Ni<sub>5</sub>CoFe<sub>4</sub>Mn<sub>2</sub> (Pmm2) (+1% uniaxial strain along [010]) was studied in GGA-PBEsol, where its net magnetic moment equals 1.22 μB per atom.
NiCoFe<sub>2</sub>Pt (P4mm) was studied in GGA-PBEsol, where its net magnetic moment equals 1.61 μB per atom.
BiIn<sub>2</sub>IrO<sub>8</sub> (Cmmm) (+0.8% biaxial strain in the (001) plane) was studied in vdW-DF2, where its net magnetic moment equals 0.13 μB per atom.
Ag<sub>3</sub>Mn (Pm-3m) (on the lattice of MnPt3) was studied in WC, where its net magnetic moment equals 1.03 μB per atom.
ZnMn<sub>5</sub> (Cmmm) (on the lattice of Mn5Al) was studied in GGA-PBEsol, where its net magnetic moment equals 0.48 μB per atom.
ReOF<sub>4</sub> (C2/c) was studied in r2SCAN meta-GGA, where its net magnetic moment equals 0.17 μB per atom.
Al<sub>5</sub>IrNiCo<sub>2</sub>Ru (Amm2) was studied in GGA-PBEsol, where its net magnetic moment equals 0.01 μB per atom.
Within LDA (VWN), Tm<sub>2</sub>O<sub>2</sub>S (P-3m1) is found to have a net magnetic moment of 0.80 μB per atom.
Mg<sub>3</sub>Fe<sub>2</sub>Ce (P6/mmm) (on the lattice of CeFe2Al3) was studied in r2SCAN+SOC (remark: doubtful), where its net magnetic moment equals 0.01 μB per atom.
ordered Co<sub>2</sub>Si<sub>0.5</sub>Ge<sub>0.5</sub> (Pmn2<sub>1</sub>) was studied in GGA-PBEsol, where its net magnetic moment equals 0.17 μB per atom.
Within GGA-PBEsol, CaMoMnP2 (I-4m2) is found to have a net magnetic moment of 0.48 μB per atom.
FeCuS<sub>2</sub> (I-4) (+4.5% uniaxial strain along [001]) was studied in HSE06 hybrid DFT, where its net magnetic moment equals 0.00 μB per atom.
Within r2SCAN+rVV10, FeNi (Pm-3m) is found to have a net magnetic moment of 1.91 μB per atom. Measurements on Fe0.5Ni0.5 (alloy, Fm-3m) find a saturation moment per atom of 1.69 μB (experimental value quoted from Swartzendruber et al.).
PdCo<sub>5</sub> (P-3m1) was studied in r2SCAN meta-GGA, where its net magnetic moment equals 1.59 μB per atom.
OsCdF<sub>6</sub> (R-3) was studied in GGA-PBEsol, where its net magnetic moment equals 0.25 μB per atom.
V<sub>3</sub>Te<sub>4</sub> (C2/m) (+4.5% shear strain between [100] and [010]) was studied in vdW-DF2, where its net magnetic moment equals 0.32 μB per atom.